| crystal | space group | system | method | result | experimental value |
|---|---|---|---|---|---|
| RbAuS | Cmcm | (100) surface | r2SCAN+rVV10 | E_surf 0.31 J/m^2 | - |
| monoclinic ZnWO4 | - | - | r2SCAN | r2SCAN-BTE κ_l ∥ a at 300 K 4.17 W/m-K; lattice thermal cond. κ_latt ∥ b (T = 300 K, r2SCAN, Boltzmann eq.) 2.60 W/m-K; phonon thermal conductivity along the c axis at 300 K from r2SCAN Boltzmann transport calculations 6.37 W/m-K; phonon mean free path at which the normalized cumulative κ_L reaches 0.5 (BTE with r2SCAN, T = 300 K) 12.1 nm; isotopically pure average lattice thermal conductivity at 300 K (r2SCAN, BTE) 4.41 W/m-K; τ_4ph⁻¹/τ_tot⁻¹ for heat-carrying modes (r2SCAN-BTE, T = 300 K) 7.9 % | thermal conductivity = 4.54 W/(m K) (along c, 300 K, steady-state longitudinal heat flow) |